Calculated properties

compound & symmetry & system & method & remark & result & expt. \\
\hline
ordered InP₀.₅Sb₀.₅(112̄0) slab & P3m1 & 17.8 Å film & PET-OMat-S (machine-learned potential) & - & surface energy γ 0.28 J/m² & - \\
HfTeS₂ & P2₁/m & isolated sheet, 2 layers & vdW-DF-cx & - & electron work function 4.70 eV & - \\
intermetallic ScAg₂(100) slab & I4/mmm & 5.4 Å film & PBEsol & - & D(E) averaged from about 0.2 eV below to about 0.2 eV above EF 1.064 states/eV per atom & - \\
MgZn₂As₂P₄ & P4̄2m & neutral magnesium vacancy defect (Vac_Mg), 36-atom cell & r2SCAN & - & D(E) averaged from about 0.4 eV below to about 0.4 eV above EF 0.268 states/eV per atom & - \\
orthorhombic lanthanum gallate(001) slab & Pnma & 11.0 Å film & PBE+D3 & - & calculated electronic band gap 2.54 eV & bulk LaGaO3 (Pnma): band gap 4.4 eV \\
zinc selenide & - & thin film exposing the (110) face, about 8 Å thick, with Te for the outermost Se & PBE0@PBE & - & CBM depth below vacuum 2.70 eV & - \\
CdZnSSe & P3m1 & - & PBE+D3(BJ) & - & calculated widest band gap in the vicinity of the Fermi level 0.587 eV; calculated energy separation between the highest filled and lowest empty states 0.587 eV & Cd0.5Zn0.5S0.5Se0.5 (wurtzite, P63mc): band gap 2.45 eV (film, 300 K, optical transmission) \\
indium aluminum arsenide (In₂AlAs₃) & Pm & - & PBEsol & doubtful: the gap is so narrow that the bands may be inverted & harmonic mean of the directional hole effective masses 0.057 m₀ & - \\